DFT results

We ran r²SCAN+U on chromium hafnium tantalum oxide (CrHfTaO6) [P42nm, No. 102] (at 300 K) and found that its lattice thermal conductivity κ_L is 12 W/(m·K), its isotope-pure lattice thermal conductivity (LTC) is 12 W/(m·K), its phonon thermal conductivity for a grain size of 100 nm is 6.4 W/(m·K), its lattice thermal diffusivity (D_lat) is 4.3 mm²/s, its ρc_v is 2.71 MJ/(m³ K) and its heat-capacity-weighted relative anharmonic linewidth (% of phonon frequency) is 1.6.
We ran DFT (r2SCAN) on HoTaO4 (holmium tantalate) [P2/c, No. 13] (at 300 K) and found that its lattice thermal conductivity κ_L is 6.8 W/(m·K), its isotope-pure lattice thermal conductivity (LTC) is 6.8 W/(m·K), its phonon thermal conductivity for a grain size of 100 nm is 4.7 W/(m·K), its lattice thermal diffusivity (D_lat) is 2.6 mm²/s, its ρc_v is 2.60 MJ/(m³ K) and its heat-capacity-weighted relative anharmonic linewidth (% of phonon frequency) is 1.9. Experimentally, HoTaO4 (C2/c) has a thermal conductivity of 3.7 W/(m K) (corrected for a porosity of 5.5%, at 25 °C, by laser flash, on a polycrystal).